First-principles data

Within r²SCAN+rVV10, antiperovskite Sc3InN (space group Pm-3m, #221) is found to have a volume of 17.5 Å³ per atom. In experiments on Sc3InN (Pm-3m), the volume is 17.60 Å³/atom (diffraction).
Within r²SCAN+U, the (201) surface of SrMn2F6 (space group Pnma) is found to have a surface energy of 0.55 J/m².